* silica (space group Imma): hybrid DFT (HSE06) computed direct band gap 7.17 eV, computed band-gap energy (incl. SOC) 7.17 eV; vs expt.: SiO2 (P42/mnm): optical gap 8.75 eV (single crystal, 290 K, optical absorption threshold); SiO2 (amorphous, fused silica): band gap 9.0 eV (298 K)
* Ba2MnSi2O7 (space group C2/c): hybrid DFT (HSE06) computed band-gap energy 4.62 eV